Computed values

According to r²SCAN, NdRuSi in P4/nmm has a volume of 20.6 Å³ per atom. Measurements on it find a volume of 19.98 Å³/atom (diffraction).
According to r²SCAN, CdPdCl₄ in P4̄2c has a volume of 26.6 Å³ per atom.
According to r²SCAN, As6O5Cl8 in P1 has a density of 2.80 g/cm³, an energy above competing phases of 30 meV/atom and a cohesive energy of 3.21 eV/atom.
According to r²SCAN+U, K₁₃Fe₄O₁₇ in I4̄ has a density of 2.61 g/cm³ and an energy above competing phases of 43 meV/atom.
According to r²SCAN, ZnHf3P2N8 in R-3m has a net magnetic moment of 0.00 μB per atom.
At the r²SCAN+U level, RbFeCrF₆ in I4̄m2 shows a net magnetic moment of 0.78 μB per atom.
According to GGA-PBE, Cs₂YScO₄ in Cmc2₁ has a density of 3.89 g/cm³, an energy above competing phases of 56 meV/atom and a cohesive energy of 5.37 eV/atom.
According to r²SCAN, CoMn2O4 in I41/amd has a volume of 10.7 Å³ per atom.
According to r²SCAN+rVV10, protactinium pentafluoride (PaF₅) in I4/m has a density of 6.00 g/cm³, an energy above competing phases of 6 meV/atom and a cohesive energy of 5.86 eV/atom. Experiment gives PaF5 (tetragonal, I-42d) a density of 6.28 g/cm³.
According to r²SCAN+rVV10, BaCuNbSe₄ in C2 has a formation energy of -1.20 eV per atom.
At the HSEsol level, Tl₂ZnSnSe₄ in I4̄ shows a calculated band gap of 2.15 eV.
At the PBE+U linear response, Monte Carlo level, manganese(II) selenide (MnSe) in P4̄3m (transition: Curie) shows a Curie temperature by linear response of 348 K. In the lab, MnSe (β, F-43m) shows a Curie temperature of 42.3 K (2D thin layers).
At the r²SCAN level, Ba₂PbIrO₆ in C2/m shows a largest atomic moment of 1.16 μB, a magnetisation of 0.00 T and a lead of parallel spins over the best other order of -39 meV per magnetic atom.
According to GGA-PBE, KFeOF₂ in P4/mmm has a density of 3.68 g/cm³, an energy above competing phases of 94 meV/atom and a cohesive energy of 4.32 eV/atom.
According to r²SCAN, LiBS₂O₈ in C2 has a density of 2.50 g/cm³, an energy above competing phases of 19 meV/atom and a cohesive energy of 4.79 eV/atom.
According to r²SCAN+rVV10, Ca₄ZnInS₄ in I4/mmm has a volume of 24.5 Å³ per atom.
According to r²SCAN, β-CrPO4 in Cmcm has a net magnetic moment of 0.00 μB per atom.
According to r²SCAN, AuNbS₂ in P6̄m2 has a shear modulus of 49 GPa and a Young's modulus of 128 GPa.
According to r²SCAN+U, La₂MgO₄ in I4/m has a formation energy of -3.30 eV per atom.
At the r²SCAN level, TiCrNi3Si in R3m shows a formation energy of -0.50 eV per atom.
According to r²SCAN, TmMn₆Sn₆ in P6/mmm has a formation energy of -0.18 eV per atom.
At the r²SCAN, on the structure from HSEsol, of the electrons alone, at long wavelengths level, Rb2CuP3S9 in P1 shows a refractive index in r2SCAN of 1.973 and a birefringence in r2SCAN of 0.197.
At the HSE06 level, K₅As₂ in R3̄m shows a calculated band gap of 0.39 eV.
According to GGA-PBE, ScFe₂Ga in Fm3̄m has a largest atomic moment of 1.51 μB, a magnetisation of 0.00 T, a size of the spin polarisation at Fermi level of 0.0 % and a lead of parallel spins over the best other order of -1 meV per magnetic atom.